Simulation summary

At the HISS level, the (010) face of orthorhombic AgAlS2 (Pna2_1, no. 33) (11.8 Å film) shows a calculated smallest direct gap of 3.781 eV. Measurements on bulk AgAlS2 (chalcopyrite, I-42d) find a band gap of 3.13 eV.

According to HSE06, orthorhombic ordered Cd0.4Hg0.6S0.6Se0.4 (Imm2, no. 44) has a calculated smallest direct gap of 0.722 eV.

At the r2SCAN+D3(BJ) level, a sheet of Lu2CAt2 (P-3m1) (1 layer) shows a calculated smallest direct gap of 1.331 eV.

According to HISS, tetragonal NaCuC2 (P4/mmm, no. 123) has a calculated smallest direct gap of 2.623 eV and a direction-averaged hole mass mh (harmonic mean) of 1.507 mₑ.

At the r2SCAN+D3(BJ) level, a 2D sheet of orthorhombic ZrSnSe4 (Cmc2_1, no. 36) (2 layers) shows a calculated smallest direct gap of 0.944 eV.

At the HSE06 level, the (010) surface of MgHgZnS3 (Imm2) (4.0 Å film) shows a calculated smallest direct gap of 2.978 eV.

According to HSE06, the (311) face of cubic Li2O (Fm-3m, no. 225) (13.8 Å film) has a calculated smallest direct gap of 4.203 eV.

At the HSE06 level, the (001) face of tetragonal SnS (P4/nmm, no. 129) (11.8 Å film) shows a calculated smallest direct gap of 1.488 eV. In experiments on bulk SnS (orthorhombic, Pnma), the smallest direct gap is 1.3 eV.

At the HSE06 level, NaICl2 (P63/mmc) shows a calculated smallest direct gap of 2.582 eV and a direction-averaged hole mass mh (harmonic mean) of 1.332 mₑ.

At the HSE12 level, orthorhombic BaMgF4 (Cmc2_1, no. 36) shows a calculated smallest direct gap of 9.820 eV. Experiment gives it an optical gap of 9.5 eV (absorption onset from transmission and excitation spectra).

According to HSE03, orthorhombic ordered Mg0.4Cd0.6S0.8Se0.2 (Imm2, no. 44) has a calculated smallest direct gap of 2.423 eV.

According to LDA, a 2D sheet of rhombohedral CdAt2 (R-3m, no. 166) (2 layers) has a calculated smallest direct gap of 1.675 eV.

According to PBEsol, the (10-10) face of trigonal Cd6Se5Te (P31m, no. 157) (6.5 Å film) has a calculated smallest direct gap of 1.757 eV.

At the HSE12 level, rhombohedral Mg2SeI2 (R-3m, no. 166) shows a calculated smallest direct gap of 4.193 eV and a direction-averaged hole mass mh (harmonic mean) of 0.603 mₑ.

According to HSE06+D3, a 2D sheet of triclinic AuAlClBr3 (P1, no. 1) (2 layers) has a calculated smallest direct gap of 4.423 eV.

At the HSE06+D3 level, a 2D sheet of monoclinic In2Te5 (C2/m, no. 12) (4 layers) shows a calculated smallest direct gap of 1.771 eV.